Computed values

Crystal  Space group  experiment  Functional  Remark  Result
cubic antiperovskite Ca3GeO  Pm-3m  Ca3GeO (Imma): optical gap = 0.8 eV (from a Tauc plot for a direct gap, at room temperature, by diffuse reflectance, on a pressed powder)  BEEF-vdW  doubtful: the gap is so narrow that the bands may be crossed or inverted  computed Eg 0.1 eV
Mg2VO3  #71  -  PET-OMat-S (machine-learned potential)  -  mean atomic volume 10 Å³ per atom
Ta2Ru  #140  -  r²SCAN  -  D(E) averaged from about 0.2 eV below to about 0.2 eV above EF 0.897 states/eV per atom; intraband plasma frequency ωp (isotropic average) 3.522 eV; in-plane Drude plasma frequency 3.386 eV; bare c-axis plasma frequency ωp,c 3.779 eV; orientationally averaged ρλ figure of merit 13.51 10⁻¹⁶ Ω m²; ρλ figure of merit for basal-plane transport 14.23 10⁻¹⁶ Ω m²
SrCaNI  #164  -  MACE-MPA-0+D3(BJ) (machine-learned potential)  -  bulk modulus B 54 GPa